We ran r²SCAN on Pb2CdF6 (C2/c) and found that its volume is 16.4 Å^3/atom.
When LaSeI (No. 166) is calculated with HSE06+D3, the volume is 35.4 Å^3/atom.
We ran HSE06+D3 on monoclinic scandium oxide fluoride and found that its volume is 11.2 Å^3/atom. In the lab, it shows a volume of 11.46 Å³/atom (diffraction).
When Ba2ThN2 (P-3m1) is calculated with r2SCAN+rVV10, the volume is 25.9 Å^3/atom.
When LaBiUO6 (P3m1) is calculated with r²SCAN, the volume is 14.2 Å^3/atom.
We ran GGA-PBE on mercury indium telluride (Hg7In2Te10) (No. 115) and found that its volume is 37.8 Å^3/atom.
We ran GGA-PBE on intermetallic Th3Ir (No. 221) and found that its volume is 26.9 Å^3/atom.
We ran r²SCAN on intermetallic LaCuAl3 (No. 107) and found that its volume is 19.6 Å^3/atom.
We ran GGA-PBE on intermetallic Th3In (No. 221) and found that its volume is 30.5 Å^3/atom.
When zinc tin fluoride (ZnSnF4) (No. 15) is calculated with r²SCAN, the volume is 14.1 Å^3/atom.
We ran BEEF-vdW on K2NaTlV2O6F2 (No. 164) and found that its volume is 18.1 Å^3/atom.
We ran r²SCAN on HfGeTe (No. 129) and found that its volume is 21.5 Å^3/atom. In experiments on HfGeTe (P4/nmm), the volume is 21.22 Å³/atom (diffraction).
We ran r²SCAN on intermetallic AgAuBe68 (No. 143) and found that its volume is 8.3 Å^3/atom.
When NaGaSnS4 (I-4) is calculated with r²SCAN, the volume is 25.7 Å^3/atom.
When AcGaGe (P3m1) is calculated with r²SCAN, the volume is 25.9 Å^3/atom.
When BaCO3 (Pmmn) is calculated with r²SCAN, the volume is 13.3 Å^3/atom. Experimentally, BaCO3 (Pnma) has a volume of 15.22 Å³/atom (diffraction).